First-principles data

[GGA-PBEsol] Sr2CuSbO6 [Fm-3m], -1% uniaxial strain along [001]: volume per atom = 12 Å³/atom
[PBE+U] LiHgNiF6 [P-31c]: volume per atom = 13 Å³/atom
[PET-OMat-S (machine-learned potential)] PdCo2IrGe2 [P-6m2]: volume per atom = 14 Å³/atom
[GGA-PBEsol] ScGaAl₂N₄ (scandium gallium aluminum nitride) [No. 156], P3m1 ordered phase, 20% dissimilar pairs: volume per atom = 12 Å³/atom
[GGA-PBE] Ba₃In₂O₆ (barium indium oxide) [No. 139], biaxial ε_∥ = -0.8%, (100) plane: volume per atom = 18 Å³/atom; vs lab value: unstrained Ba3In2O6 (I4/mmm): volume 17.33 Å³/atom (diffraction)
[SevenNet-0 (machine-learned potential)] Nb₃MoO₈ (niobium molybdenum oxide) [No. 65], biaxial ε_∥ = -3%, (100) plane: volume per atom = 12 Å³/atom
[GGA-PBE] SnGe2 [P-6m2]: volume per atom = 28 Å³/atom
[PET-OMat-S (machine-learned potential)] Nb₄CN₃ [No. 25], at p = 12 GPa: volume per atom = 11 Å³/atom
[PET-OMAD-S (machine-learned potential)] InGaAl₂N₄ (indium gallium aluminum nitride) [No. 8]: volume per atom = 12 Å³/atom
[GGA-PBEsol] GaAl2Sb3 [P3m1]: volume per atom = 29 Å³/atom
[r²SCAN] ScB3N4 [Cm]: volume per atom = 9 Å³/atom
[GGA-PBE] Bi2RuFeO6 [R3]: volume per atom = 13 Å³/atom